Computed values

At the r2SCAN+D4 level, LiCd2GaS4 (space group I-42m) (lattice parameters set to LiZn2GaS4 values) shows a calculated energy gap of 2.93 eV.
According to HSE, AuCu2Zn (space group Pmmm) has a calculated energy gap of 0.00 eV.
At the HSEsol level, Y2NiZnSi2 (space group Pmm2) (at 7.5 GPa) shows a calculated energy gap of 0.00 eV.
At the GW (G0W0 from HSE06) level, Sc3Al3P2O6 (space group C2/m) shows a calculated energy gap of 3.02 eV.
At the LDA level, Ga4B2As3Sb3 (space group P3m1) (biaxial ε∥ = +1.5%, (0001) plane) shows a calculated energy gap of 0.00 eV.
At the MS-B86bl level, ordered Mg0.2Hg0.8Se (space group I-4m2) (lattice parameters set to MgHg4S5 values) shows a calculated energy gap of 0.00 eV.
In experiments on Ba2In2O5 (Ima2), the optical gap is 2.94 eV (at an unstated temperature, by diffuse reflectance spectroscopy, on a polycrystal). At the HSE level, Ba2In2O5 (space group Ima2) shows a calculated energy gap of 2.29 eV.
At the HSE level, SrAuGe3 (space group I4mm) (lattice parameters set to SrAuSn3 values) shows a calculated energy gap of 0.00 eV.
According to r²SCAN, Ti2V2W3 (space group R-3m) has a calculated energy gap of 0.00 eV.
At the HSE03 level, RuCoNiAl3 (space group P4mm) (biaxial ε∥ = -2%, (110) plane) shows a calculated energy gap of 0.00 eV.
At the HISS level, scheelite CaWO4 (sheared by +1.12% between the [110] and [001] axes) shows a calculated energy gap of 6.71 eV.
According to HSE, PdInAgCu (space group P4mm) has a calculated energy gap of 0.00 eV.
According to HSE, ordered MgS0.4Te0.6 (space group I-4m2) (sheared by +3.6% between the [110] and [001] axes) has a calculated energy gap of 3.08 eV.
At the LDA level, GaAl2P3 (space group C222) shows a calculated energy gap of 1.47 eV.
According to HSE, BiTeF (space group P63mc) (-1% biaxial strain in the (0001) plane) has a calculated energy gap of 2.22 eV.
At the DD-RSH-CAM level, K2AuAgS2 (space group C2/m) shows a calculated energy gap of 3.46 eV.
At the HSE12+SOC level, Cs3F2Br (space group P-3m1) shows a calculated energy gap of 5.62 eV.
According to DSH+SOC, NaAuBaSe2 (space group P2/c) (lattice parameters set to NaAuPbSe2 values) has a calculated energy gap of 3.12 eV.
When CaTe (Fm-3m) is measured, the optical gap is 4.1 eV. According to r²SCAN, CaTe (space group P63/mmc) has a calculated energy gap of 2.06 eV.
According to rVV10, Mo3NbN4 (space group I4/mmm) has a calculated energy gap of 0.00 eV.
At the HSE level, LuNbSi (space group P4/nmm) shows a calculated energy gap of 0.00 eV.
According to rVV10, ordered AgBr0.5Cl1.5 (space group Pm) has a calculated energy gap of 0.00 eV.
At the GGA-PBEsol level, BaNdN (space group P4/nmm) shows a calculated energy gap of 0.00 eV.
According to HSE, Li2Cu (space group P4/mmm) has a calculated energy gap of 0.00 eV.